First-principles data

formula	symmetry	case	method	remark	result	expt.
monoclinic Cu2SiS3	-	-	SCAN+rVV10	-	computed bandgap 1.57 eV	band gap 2.56 eV (powder)
orthorhombic SrHN	Cmcm	-	r2SCAN meta-GGA	-	electron effective mass 0.33 m₀	-
rhombohedral LiScTe2	R-3m	-	r2SCAN meta-GGA	-	directionally averaged hole effective mass (harmonic mean) 0.310 m₀	-
monoclinic zirconia	P2_1/c	10 GPa	HSE06+BSE	-	refractive index n at 589 nm with electron-hole interaction 2.330	ZrO2 (baddeleyite, P21/c) at ambient pressure: refractive index 2.2 (at 589 nm)
orthorhombic MgTiZnGa	Pmmm	-	HSE06 hybrid DFT	-	lowest zone-centre optic mode frequency (negative when imaginary) 134.5 cm⁻¹	-
tetragonal TiGa2Al	I4/mmm	-	HSE06 hybrid DFT	-	volume 15.4 Å3/atom	-
trigonal Pt9Al2Ga	P-3m1	-	r2SCAN+rVV10	doubtful: it includes the strain energy of another functional's geometry	E_f -0.64 eV atom⁻¹	-
tetragonal Cs2TiBr5I	I4mm	-	DFT (PBEsol)	-	volume 34.7 Å3/atom	-
rhombohedral CdGaSbSe	R3m	-	TASK	-	electron effective mass 0.08 m₀	-
tetragonal BaVO2H	P4/mmm	-	AM05	-	volume 12.1 Å3/atom	-
trigonal Cd4HgZnS6	P3m1	-	DFT (PBEsol)	-	electron effective mass 0.09 m₀	-
HgZn4SeTe4	Cm	+0.75% biaxial strain in the (001) plane	PET-OMAD-S (machine-learned potential)	-	volume 28.1 Å3/atom	-